Computed values

tetragonal MgHfRh4Zn2 (P4/mmm) by PET-MAD-S 1.6 (machine-learned potential) (remark: without LO-TO splitting) => highest zone-center phonon 323 cm⁻¹
Cd2Zn2Se3Te (C2), +1% biaxial strain in the (001) plane by PBEsol => electron effective mass 0.06 electron masses
La4RhAg3 (Pmm2), -2.25% biaxial strain in the (100) plane by PET-OMat-S (machine-learned potential) => energy relative to the unstrained cell 4.610 meV/atom, mean in-plane stress, positive in tension -1.175 GPa
monoclinic GaBi5 (C2/c), external pressure of 6 GPa by rev-vdW-DF2 => density 11.25 g/cm³, mean distance to the nearest neighbour 3.079 Å, mean distance from the Bi site to its first shell of neighbours 3.228 Å
rhombohedral InAl3BP5 (R3m) by GFN1-xTB (tight binding) => elastic constant C44 30.68 GPa, Poisson's ratio (Hill average) 0.324, Vickers hardness (empirical estimate) 4.838 GPa, longitudinal speed of sound in a polycrystal 6.484 km/s, transverse speed of sound in a polycrystal 3.311 km/s, elastic Debye temperature 403.3 K
Fe4ZnGa3 (R-3m) by r2SCAN => density of states within about 0.2 eV of the Fermi level 0.664 states/eV per atom, spin polarisation near the Fermi level -62.62 %, largest spin moment on one atom 2.644 μB
tetragonal Mn2Ta5 (I4/mmm) by PBEsol => calculated band gap 0.00 eV
rhombohedral Nb2Ru5 (R-3m), lattice parameters set to Mo2Ru5 values by HSE06 => calculated band gap 0.00 eV
AgBGe4N4 (P-43m) by DD-RSH-CAM => calculated band gap 2.29 eV
tetragonal MnCoGe (I4mm) by LDA => formation energy -0.01 eV per atom
orthorhombic TiRh (Pmma) by N12 => volume 14.5 Å³ per atom; vs expt.: TiRh (P4/mmm): volume 14.60 Å³/atom (diffraction)
trigonal Hf2FeCu3Al2 (P3m1) by HSE06 (remark: doubtful: it includes the strain energy of another functional's geometry) => formation energy -0.11 eV per atom
orthorhombic Cs3H2F (Cmcm) by r2SCAN => onset of strong absorption (10 per μm) 3.993 eV, reflectance at 589 nm 7.289 %, refractive index at 589 nm 1.740, extinction coefficient at 589 nm 0.000, refractive index at 193 nm 1.596, extinction coefficient at 193 nm 0.300
Mn2Al5Ga (Pbam) by r2SCAN (remark: not the ground state) => magnetic moment 0.00 μB per atom
monoclinic Al2SSe2 (Cc), uniaxial strain ∥ [001]: -1% by GLLB-SC => electron effective mass 0.28 electron masses
orthorhombic YNiLi (Pmma), lattice parameters set to YNiCu values by HSE06 => density of states within about 0.2 eV of the Fermi level 0.466 states/eV per atom
cubic Ag2CaGe (Fm-3m) by PBEsol => density of states within about 0.2 eV of the Fermi level 0.226 states/eV per atom, mean Fermi velocity 8.489 10⁵ m/s, elastic constant C11 68.09 GPa, elastic constant C12 68.49 GPa, elastic constant C44 19.69 GPa
Ba2CoZnO2S2 (P3m1), +2.4% biaxial strain in the (0001) plane by HSEsol => magnetic moment 0.38 μB per atom
tetragonal LaCuOS (P4/nmm) by rev-vdW-DF2 => hole mass (harmonic mean over directions) 0.792 m_e
triclinic C16H4Cl4N4 (P-1) by SG4 (remark: doubtful) => electron effective mass 3.66 electron masses
CaSn2Se3 (P-3m1) by B3LYP => calculated band gap 1.39 eV
orthorhombic Ti6CrCo5 (Cmmm) by MS1 => density of states within about 0.4 eV of the Fermi level 0.558 states/eV per atom, spin polarisation near the Fermi level 47.60 %, largest spin moment on one atom 1.270 μB
LuScSb (I4/mmm) by PBEsol => elastic constant C33 157.5 GPa, elastic constant C44 37.66 GPa, Poisson's ratio (Hill average) 0.272, longitudinal speed of sound in a polycrystal 4.075 km/s, transverse speed of sound in a polycrystal 2.282 km/s, elastic Debye temperature 263.0 K
CrCoF6 (R-3) by SCAN+rVV10 (remark: doubtful: the run may have ended in a false, metastable or unconverged electronic or spin state) => density of states within about 0.2 eV of the Fermi level 0.644 states/eV per atom, spin polarisation near the Fermi level -100 %